Simulation summary

| Crystal | Space group | System | measured | Theory | Remark | Highest optical phonon frequency at Γ [1/cm] |
|---|---|---|---|---|---|---|
| Zr₂CO | P4/mmm | - | - | DFT (r2SCAN) | without LO-TO splitting | 516 |
| Co₃VSi₄ | R3 | - | - | GFN1-xTB (tight binding) | without LO-TO splitting | 433 |
| BeSrPH | P3m1 | - | - | PET-OMAD-S (machine-learned potential) | without LO-TO splitting | 1393 |
| hexagonal cadmium telluride | - | - | CdTe (F-43m): highest zone-centre phonon 141 cm⁻¹ (Raman scattering) | DFT (r2SCAN) | without LO-TO splitting | 142 |
| rubidium hydrosulfide | Cmcm | P = 3 GPa, initial space group Ama2 | - | DFT (r2SCAN) | without LO-TO splitting | 2664 |
| ordered ZnSe₀.₅Te₀.₅ | P3m1 | - | - | DFT (LDA) | without LO-TO splitting | 242 |
| InAl₄P₃Se₃ | Pmm2 | constrained to the Al₄GaP₃Se₃ lattice | - | DFT (r2SCAN) | without LO-TO splitting | 479 |
| ordered ZnS₀.₅Se₀.₅ | R3m | - | - | DFT (PBEsol) | without LO-TO splitting | 301 |